DFT results

At the DFT (PBEsol) level, Mg2CdO3 (P-3m1) (at 4 GPa) (remark: doubtful) shows a c-axis lattice thermal conductivity at 300 K of 8.723 W m-1 K-1. According to r²SCAN+D4, SrCu2O2 (I4_1/amd) (+0.8% axial strain in the [110] direction) has a total (electronic + ionic) dielectric constant of 13. At the DFT (r2SCAN) level, CaRuO4 (I4_1/a) shows a net magnetic moment μ of 0.0 μB/atom. At the AM05 level, delta-Pd2Al3 (remark: without LO-TO splitting) shows an ω_max(Γ) of 342 cm⁻¹. At the DFT (r2SCAN) level, BaNbSbO6 (Cm) shows a total (electronic + ionic) dielectric constant of 13. At the DFT (r2SCAN) level, ordered Sc0.5Al0.5N (I4_1/amd) (under an applied pressure of 4 GPa) shows a min. optical phonon freq. at Γ (imag. as negative) of 131.4 cm⁻¹. At the hybrid DFT (HSE06) level, RuWCN (I4_1md) (remark: without LO-TO splitting) shows an ω_max(Γ) of 638 cm⁻¹. At the optB86b-vdW level, ordered In0.25Al0.75P (Cm) shows a calculated band-gap energy of 1.5 eV. According to DFT (r2SCAN), Sr2Y2AgAuSe2Te4 (Amm2) has an electron band mass of 0.63 m_e. According to rVV10, α-GeSe (Pnma) (-0.5% uniaxial strain along [010]) has a min. optical phonon freq. at Γ (imag. as negative) of 23.72 cm⁻¹. According to DFT (PBEsol), MgPt2Cd (I4/mmm) (remark: without LO-TO splitting) has an ω_max(Γ) of 277 cm⁻¹. At the MS1 level, half-Heusler TiNiSb shows a mean density of states in a window of roughly ±0.2 eV centred on EF of 0.811 states/eV per atom and a ⟨vF⟩ of 3.147 10⁵ m/s. According to hybrid DFT (HSE06), Ti3TaC2 (R-3m) has a mean density of states in a window of roughly ±0.4 eV centred on EF of 0.519 states/eV per atom. According to MS-PBEl, AgGaTeS (I2_12_12_1) (remark: doubtful) has a directional harmonic mean hole mass ⟨1/mh*⟩⁻¹ of 0.233 m_e. At the DFT (PBEsol) level, MgZn2Se3 (P-4m2) shows a mean atomic volume of 24 Å³ per atom. According to GFN1-xTB (tight binding), cubic BAs (F-43m) (+0.8% uniaxial strain along [110]) has a calculated band-gap energy of 1.2 eV. Experiment gives unstrained BAs (cubic (zinc blende), F-43m) a band gap of 1.82 eV (single crystal, 300 K, UV-visible absorption). According to DFT (PBEsol), Mg4CdZnO6 (C2/m) has a bulk modulus B of 157 GPa. At the PET-OMAD-S (machine-learned potential) level, TiWAu (P-3m1) shows a formation energy from the elements of -0.1 eV per atom. At the LDA (VWN) level, Ta3W2Ti (P4/mmm) shows a mean density of states in a window of roughly ±0.2 eV centred on EF of 1.163 states/eV per atom. According to hybrid DFT (HSE06), SnTiO3 (P2_1/m) has a calculated band-gap energy of 3.0 eV. Measurements on SnTiO3 (R-3) find a band gap of 1.82 eV (powder, diffuse reflectance). According to MACE-MPA-0 (machine-learned potential), InGa4P2As3 (I-4m2) has a bulk modulus B of 67 GPa. According to HSEsol, MnCr2S4 (P-1) (remark: doubtful) has a net magnetic moment μ of 0.0 μB/atom. Experiment gives MnCr2S4 (Fd-3m) a saturation moment per atom of 0.1757 μB (single crystal, 1.8 K, SQUID magnetometry). According to DFT (PBEsol), Pt2NiGa (P4/mmm) has an elastic stiffness c12 of 190.2 GPa, an elastic stiffness c13 of 185.1 GPa, an elastic stiffness c33 of 290.8 GPa, an elastic stiffness c44 of 100.9 GPa, a maximum local spin moment of 0.366 μB and a Poisson's ratio (Voigt–Reuss–Hill average) of 0.329. According to mBEEF, Nb3TiC2N2 (Pmm2) has a calculated band-gap energy of 0.0 eV.